{"compound": "monoclinic HfO2", "space_group": "P21/c", "system": "-2.25% (001) biaxial strain", "method": "vdW-DF-cx", "computed lowest direct band-gap energy E_dir [eV]": 4.208, "experiment": "unstrained HfO2 (monoclinic, P21/c): smallest direct gap 5.61 eV (powder, 300 K, diffuse reflectance)"}
{"compound": "ordered Hf0.75Ti0.25O2", "space_group": "P-43m", "method": "MS2", "computed lowest direct band-gap energy E_dir [eV]": 3.898}
{"compound": "Li2TaNbO6", "space_group": "R-3", "system": "at 6 GPa", "method": "HSE06@PBE", "computed lowest direct band-gap energy E_dir [eV]": 5.021}
{"compound": "CuAu-ordered In0.5Ga0.5P", "space_group": "P-4m2", "system": "under uniaxial strain of +1.5% in the [110] direction, other dimensions fixed", "method": "HSE06@PBE", "computed lowest direct band-gap energy E_dir [eV]": 1.617, "experiment": "unstrained In0.5Ga0.5P (alloy, F-43m): band gap 1.9 eV (295 K)"}
{"compound": "AlBN2", "space_group": "R3m", "system": "(0001) plane strained biaxially by +2%, remaining dimensions unchanged", "method": "TPSS", "computed lowest direct band-gap energy E_dir [eV]": 4.007}
{"compound": "orthorhombic SiSe2", "space_group": "Ibam", "system": "+3% (100) biaxial strain", "method": "HSE06@PBE", "computed lowest direct band-gap energy E_dir [eV]": 3.041}
{"compound": "Mn2SeSO8", "space_group": "Amm2", "system": "spins alternating (100) planes", "method": "PBE0", "computed lowest direct band-gap energy E_dir [eV]": 5.242, "largest atomic spin magnetic moment [μ_B]": 4.600}
{"compound": "rhombohedral BaTiO3", "system": "-2.4% (0001) biaxial strain", "method": "GW (G0W0@LDA)", "computed lowest direct band-gap energy E_dir [eV]": 4.258, "experiment": "unstrained BaTiO3 (tetragonal, P4mm): smallest direct gap 3.13 eV (single crystal, 298 K, from k^2 extrapolation, optical absorption edge)"}